Calculations on Al$_{5}$InN$_{6}$ (P3m1) (-2% (0001) biaxial strain) with DFT-PBEsol yield a CBM effective mass of 0.39 m_e.
Calculations on Sn$_{4}$GeTe$_{5}$ (I4/mmm) (+1.5% strain applied along the [001] axis) with DFT-PBEsol yield an elastic strain energy of 2.622 meV/atom and a stress along the uniaxial loading direction (positive for tension) of 1.865 GPa.
Calculations on GaCdAg$_{2}$La$_{4}$ (R$\bar{3}$m) with BEEF-vdW yield an atomic volume of 29.0 Å³/atom.
With HSE12s, we obtain for PbSiP2 (I-42d) a calculated band gap of 0.19 eV.
With DFT-HSE06, we obtain for Ti$_{2}$Ca$_{2}$O$_{5}$ (P4/mmm) (lattice parameters set to Sr$_{2}$Ti$_{2}$O$_{5}$ values) an electronic DOS in a window of about ±0.2 eV centered on the Fermi energy of 0.142 states/eV per atom, an elastic stiffness c11 of 272.1 GPa, an elastic stiffness c12 of 139.2 GPa, an elastic stiffness c13 of 51.84 GPa, an elastic stiffness c33 of 126.0 GPa and an elastic stiffness c44 of -68.87 GPa.
With HSE06+D3, we obtain for C$_{10}$H$_{10}$Cl$_{2}$HgN$_{6}$O$_{2}$ (P$\bar{1}$) (at a pressure of 1 GPa) a first-shell N bond distance (max.) of 1.330 angstrom and a volume change of -6.952 %.
With DFT-HSE06, we obtain for Sc$_{2}$PAlO$_{6}$ (R3) (lattice parameters set to Sc$_{2}$VAlO$_{6}$ values) a calculated smallest valence-to-conduction band gap at the same k-point of 4.118 eV.
Calculations on InPd$_{6}$Mg (P4/mmm) with DFT-HSE06 yield an atomic volume of 15.7 Å³/atom.
With DFT-r2SCAN, we obtain for Ni$_{2}$Sr$_{3}$O$_{5}$ (Cmmm) an electronic DOS in a window of about ±0.2 eV centered on the Fermi energy of 0.403 states/eV per atom and a highest spin magnetic moment among all atomic sites of 0.044 μB.
Calculations on ScLaO (P4/nmm) with DFT-PBEsol yield a formation energy per atom of -1.75 eV per atom.
Calculations on SrZn3Ga (I4mm) (+0.75% biaxial strain in the (110) plane) with PET-OMAD-S (machine-learned potential) yield an atomic volume of 19.7 Å³/atom.
With MACE-MPA-0 (machine-learned potential), we obtain for Cr$_{6}$N (P$\bar{3}$1m) an atomic volume of 11.2 Å³/atom.
Calculations on Nb$_{2}$FeO$_{6}$ (P4$_{2}$/mnm) with HSE12 yield a calculated band gap of 2.34 eV. Measurements on Nb2FeO6 (columbite, Pbcn) find a band gap of 2.08 eV (Fe2+ to Nb5+ charge transfer).
Calculations on Na$_{2}$RbCsSeS (Pm) with DFT-PBEsol (remark: doubtful: it relaxed to a cell whose proportions differ from the given one's by over 8%) yield an atomic volume of 29.9 Å³/atom.
With DFT-PBEsol, we obtain for In$_{2}$NiLu (Cmcm) (+1.2% (001) biaxial strain) a calculated band gap of 0.00 eV.
Calculations on ZnCo$_{3}$Re$_{2}$ (P$\bar{3}$m1) with BLYP yield a magnetization M of 0.71 μB/atom.
With DFT-r2SCAN, we obtain for Ag$_{2}$Ni$_{4}$Mg$_{5}$Li$_{7}$ (Cm) (-0.5% (001) biaxial strain) an electronic DOS in a window of about ±0.4 eV centered on the Fermi energy of 0.392 states/eV per atom, an elastic strain energy of 0.258 meV/atom and an average in-plane stress (tensile positive) of -0.537 GPa.
Calculations on A15 AuZr$_{3}$ (Pm$\bar{3}$n) (-2% (110) biaxial strain) with EAM (force field) yield an atomic volume of 22.8 Å³/atom. In the lab, unstrained AuZr3 (Pm-3n) shows a volume of 20.64 Å³/atom (diffraction).
Calculations on ZrZnInAl (Pmmm) with MS-B86bl yield an electronic DOS in a window of about ±0.2 eV centered on the Fermi energy of 0.260 states/eV per atom and a mean magnitude of the group velocity on the Fermi surface of 8.158 10⁵ m/s.
Calculations on 3R-Lu$_{2}$CCl$_{2}$ with HSE06+D3(BJ) yield a calculated band gap of 1.72 eV.
Calculations on Ni$_{3}$CoSi$_{8}$ (Cmmm) (+0.75% (010) biaxial strain) with SevenNet-l3i5 (machine-learned potential) yield an elastic strain energy of 0.438 meV/atom and an average in-plane stress (tensile positive) of 0.735 GPa.
With DFT-PBEsol, we obtain for VNbO$_{5}$ (P4/nmm) a formation energy per atom of -2.58 eV per atom.
Calculations on YHfTaO6 (P-31c) with DFT-PBEsol yield an atomic volume of 13.0 Å³/atom.
Calculations on Pd$_{2}$Nb$_{2}$GeSi (Pmc2$_{1}$) with DFT-PBEsol yield a formation energy per atom of -0.67 eV per atom.
With DFT-HSE06, we obtain for Pd$_{7}$Ge$_{3}$Si (P$\bar{6}$m2) an electronic DOS in a window of about ±0.4 eV centered on the Fermi energy of 0.284 states/eV per atom.
Calculations on RhNiKCl$_{6}$ (P$\bar{3}$1m) with r2SCAN+rVV10 yield a calculated band gap of 0.00 eV.
Calculations on SrSn5Te6 (C2/m) with DFT-r2SCAN yield an atomic volume of 33.5 Å³/atom.
With DFT (LDA), we obtain for CaGeTe2 (P4/mmm) a calculated band gap of 0.79 eV.
Calculations on Ga$_{3}$Pd$_{4}$La$_{2}$Si (P$\bar{4}$m2) with SevenNet-0 (machine-learned potential) yield a bulk elastic modulus of 98 GPa.
With rVV10, we obtain for ScHI2 (R3m) a m$_{h}$* (harmonic average over directions) of 1.493 m_e.
Calculations on Cu2MnSnS4 (Fmm2) with SevenNet-0+D3(BJ) (machine-learned potential) yield a G$_{VRH}$ of 14.11 GPa, a VRH Young's modulus of 39.39 GPa, a ν$_{H}$ of 0.396, a longitudinal wave speed c$_{L}$ in a polycrystal of 4.260 km/s, an aggregate shear-wave velocity V$_{S}$ of 1.765 km/s and a Debye temperature derived from elastic moduli of 220.3 K.
Calculations on AuIrBa$_{2}$ (R3m) (+2.4% (0001) biaxial strain) with DFT (LDA) (remark: doubtful: the average over energy may be far from the value at the Fermi level itself, and can even change the other way) yield an electronic DOS in a window of about ±0.2 eV centered on the Fermi energy of 0.732 states/eV per atom.